Computed values

Compound & Symmetry & Case & Functional & Remark & Result & measured \\
\hline
HfTi₂Au & P4/mmm, tetragonal & - & HSE06 & - & Debye temperature from elastic constants 318.7 K & - \\
Ag2InO4 & I41/a & - & MACE-MPA-0 (machine-learned potential) & - & enthalpy of formation -0.7 eV per atom & - \\
Au₅InF₈ & I4̄m2, tetragonal & - & PBEsol & - & lowest Γ-point phonon frequency excluding acoustic modes (imaginary reported as negative) -55.18 cm-1 & - \\
Ti₂RhPtIn₂ & P6̄m2, hexagonal & - & MS-PBEl & - & calculated bandgap 0.0 eV & - \\
Na₇TaO₆ & R3, rhombohedral & - & MACE-MPA-0 (machine-learned potential) & - & atomic volume 14 Å3/atom & - \\
Ni₃Ge & P6₃/mmc, hexagonal & - & r2SCAN+SOC & - & calculated bandgap 0.0 eV & - \\
RbMgTlF₄ & I4mm, tetragonal & - & SevenNet-l3i5 (machine-learned potential) & - & atomic volume 17 Å3/atom & - \\
LiIrO₂ & R3̄m, rhombohedral & - & PBEsol & without LO-TO splitting & maximum zone-center phonon frequency (no LO-TO splitting) 514 cm-1 & - \\
Lu₂NS & R3m, rhombohedral & - & BEEF-vdW & - & atomic volume 17 Å3/atom & - \\
Pb₄SnTe₅ & R3̄m, rhombohedral & - & PBEsol & - & lowest Γ-point phonon frequency excluding acoustic modes (imaginary reported as negative) 32.90 cm-1; Tr(κ_L)/3 at 300 K 1.732 W/(m·K); in-plane (⊥ c) lattice thermal conductivity at 300 K 1.687 W/(m·K); c-axis component of the lattice thermal conductivity tensor at 300 K 1.824 W/(m·K); directionally averaged lattice thermal conductivity at 300 K without isotope scattering 1.738 W/(m·K) & Pb0.8Sn0.2Te (alloy, Fm-3m): thermal conductivity = 0.92 W/(m K) (295 K, less the electrons' part) \\
ordered Hg₀.₂Zn₀.₈S & I4̄, tetragonal & (001) plane strained biaxially by +1.6%, remaining dimensions unchanged & r2SCAN & - & lowest Γ-point phonon frequency excluding acoustic modes (imaginary reported as negative) 54.95 cm-1; one-third of the trace of the high-frequency dielectric tensor 5.991; directionally averaged long-wavelength refractive index 2.448 & - \\
CsAcSe₂ & P6₃/mmc, hexagonal & - & r2SCAN & - & calculated smallest direct gap 2.999 eV & - \\
Cu₂Ta₃ & P3̄m1, trigonal & - & MACE-MPA-0 (machine-learned potential) & - & enthalpy of formation 0.4 eV per atom & - \\
LiTaO3 & C2/m & - & r2SCAN+D3(BJ)-ATM & - & lowest Γ-point phonon frequency excluding acoustic modes (imaginary reported as negative) 40.14 cm-1; one-third of the trace of the high-frequency dielectric tensor 3.864; directionally averaged long-wavelength refractive index 1.966 & LiTaO3 (R3c): electronic permittivity = 4.73 (single crystal, at 500 nm, in the basal plane, square of index near 500 nm, not long-wavelength limit), refractive index = 2.18 \\
wurtzite AlP & - & -0.8% equibiaxial strain in (0001) & PBEsol & without LO-TO splitting & maximum zone-center phonon frequency (no LO-TO splitting) 441 cm-1 & - \\
TiV2S3Se3 & P3m1 & - & vdW-DF-cx & - & total magnetic moment per atom 0.2 μB per atom & - \\